C$_6$H$_{10}$Cl$_4$N$_4$Pd (P$\bar{1}$) (fixed C$_6$H$_{10}$Cl$_4$N$_4$Ni cell) was studied in HSE06+D3, where its theoretical lowest direct bandgap equals 3.613 eV.
3R-GaSe (ε_[11$\bar{2}$0] = +1%, uniaxial) was studied in HSE06+D3, where its theoretical lowest direct bandgap equals 1.801 eV and its directional harmonic mean hole mass ⟨1/m$_h$*⟩⁻¹ equals 0.348 m_0. Experiment gives GaSe (phase not stated) a hole mass of 0.5 m_e (density-of-states, approximate value, p-type, Hall constant). Experiment gives unstrained GaSe (R3m) a band gap of 2.0 eV.